First-principles data

Within HSE, tetragonal ScNbO4 (scandium orthoniobate) [I41/a] is found to have a calculated band gap of 5.0 eV. In the lab, ScNbO4 (monoclinic wolframite-type, P2/c) shows a band gap of 4.8 eV (powder, UV-vis diffuse reflectance).

Within DFT-LDA, Zr_Sn[0] in trigonal Sn2ZrHf2Se10 [P-3m1] (45-atom host supercell, chemical potentials taken from the elemental phases) (remark: doubtful: it includes the strain energy of another functional's geometry) is found to have a defect formation energy of -2.4 eV.

orthorhombic HfSr2S4 [Pbam] was studied in r²SCAN, where its energy of formation equals -2.2 eV per atom.

A (110)-oriented surface of tetragonal AuPdTi [I4mm] (9.4 Å thick) was studied in r2SCAN+SOC, where its surface energy equals 1.6 J/m².

triclinic Ca3Sr2Ba2 [P-1] was studied in r2SCAN-L (remark: doubtful: it includes the strain energy of another functional's geometry), where its energy of formation equals 0.0 eV per atom.

monoclinic Pb5CdS6 [C2/m] was studied in HSE, where its energy of formation equals -0.6 eV per atom.

Within HSE, rhombohedral Al2Ag2Co [R3m] is found to have a calculated band gap of 0.0 eV.

Within HSE, a neutral V vacancy in BaV2F6 [P-31m] (27-atom cell) (remark: not the ground state; doubtful: the run may have ended in a false, metastable or unconverged electronic or spin state) is found to have a calculated widest gap near the Fermi level of 2.444 eV and a calculated gap between filled and empty levels of 0.000 eV.